LaAlGe (lanthanum aluminum germanide) in #109 / PET-MAD-S 1.6 (machine-learned potential) / volume 23.7 Å^3/atom; vs experiment: volume = 23.23 Å³/atom (diffraction)